First-principles data

C7Mo2Si5 (R3m), P = 8 GPa; DFT (PBEsol); change in volume -3.292 %
ordered Na2Mg0.5Cd0.5 (I422); DFT (PBEsol); theoretical band gap 0.00 eV
SrSnPb2 (P4/mmm), at 0.5 GPa; PBE+D3(BJ) (remark: doubtful); density of states within about 0.2 eV of the Fermi level 0.359 states/eV per atom; mean Fermi velocity 4.977 10⁵ m/s
Hg7S5Se2 (R3m); Stillinger-Weber (force field); shear modulus (Hill average) 22.44 GPa; Young's modulus (Hill average) 60.20 GPa; elastic constant C11 96.25 GPa; elastic constant C12 48.65 GPa; elastic constant C13 44.89 GPa; elastic constant C33 99.15 GPa
LaO2STi (P4/mmm); PW91; volume 15.4 Å³/atom
AsLa2O2 (I4/mmm); DFT (PBEsol) (remark: doubtful); density of states within about 0.2 eV of the Fermi level 0.228 states/eV per atom
chalcopyrite zinc germanium arsenide, under uniaxial strain of -1% in the [001] direction; PBE+D3(BJ); theoretical band gap 0.16 eV; vs lab value: unstrained ZnGeAs2 (chalcopyrite, I-42d): band gap 1.15 eV (300 K)
ordered In0.75Ga0.25As0.25Sb0.75 (Pmm2); PET-OMat-S (machine-learned potential); bulk modulus 41 GPa
Co6FeMn (P4/mmm); DFT (PBE); volume 11.0 Å³/atom
rhombohedral AlBiO3; WC; theoretical smallest direct gap 2.921 eV
Al2Ga2GeO8 (C2/m), +1% axial strain along [010] at fixed cross-section; PET-MAD-S 1.6 (machine-learned potential); energy relative to the unstrained cell 1.214 meV/atom; uniaxial stress, positive in tension 3.796 GPa
Al4NiRu (R-3m); DFT (PBEsol); volume 15.7 Å³/atom
hexagonal cadmium telluride; DFT-LDA; shear modulus (Hill average) 13.50 GPa; Young's modulus (Hill average) 36.95 GPa; elastic constant C11 66.11 GPa; elastic constant C12 40.54 GPa; elastic constant C13 33.15 GPa; vs lab value: CdTe (F-43m): shear modulus 14.2 GPa; CdTe (zincblende, F-43m): Young's modulus 37 GPa
Fe2Pd (P63/mmc); SevenNet-l3i5 (machine-learned potential); lowest optical phonon at the zone centre (negative if imaginary) -109.6 cm⁻¹
AgKO (I4/mmm), +1.5% [110]/[001] shear strain; r2SCAN meta-GGA (remark: doubtful); hole mass (harmonic mean over directions) 3.247 m_e
GePt6Si2 (P31m), P = 4 GPa; DFT (PBEsol); lattice constant a 6.582 Å; lattice constant c 3.469 Å; density 16.58 g/cm³; mean distance to the nearest neighbour 2.427 Å; shortest distance from Pt to its first shell of neighbours 2.357 Å; longest distance from Pt to its first shell of neighbours 2.860 Å
chromium nitride (P-6m2); DFT (PBE); volume 8.1 Å³/atom; vs lab value: CrN (Fm-3m): volume 8.92 Å³/atom (diffraction)
titanium dioxide (P3121), under uniaxial strain of +1% in the [11-20] direction; GFN1-xTB (tight binding); volume 17.1 Å³/atom; vs lab value: unstrained TiO2 (P42/mnm): volume 10.41 Å³/atom (diffraction)
CoNi6Pd (R-3m); DFT (PBEsol); volume 11.1 Å³/atom
ordered Ge0.6Si0.4 (R3m), -0.8% (0001) biaxial strain; PET-OMAD-S (machine-learned potential); volume 21.3 Å³/atom
fcc cadmium, P = 8 GPa; WC; volume 18.9 Å³/atom; vs lab value: Cd (P63/mmc) at ambient pressure: volume 21.59 Å³/atom (diffraction)
B4CrMo2Ti (Amm2), -1% (100) biaxial strain; DFT (PBE); lattice constant a 6.112 Å; lattice constant b 3.087 Å; lattice constant c 8.249 Å; density 7.148 g/cm³; mean distance to the nearest neighbour 2.045 Å; shortest distance from Mo to its first shell of neighbours 2.277 Å
NiZr2 (I4/mcm), P = 2 GPa; EAM (force field); volume 17.5 Å³/atom; vs lab value: NiZr2 (I4/mcm) at ambient pressure: volume 18.47 Å³/atom (diffraction)
ordered Zr0.5Hf0.5Se2 (P-3m1); PBE+D3(BJ); formation energy -1.34 eV/atom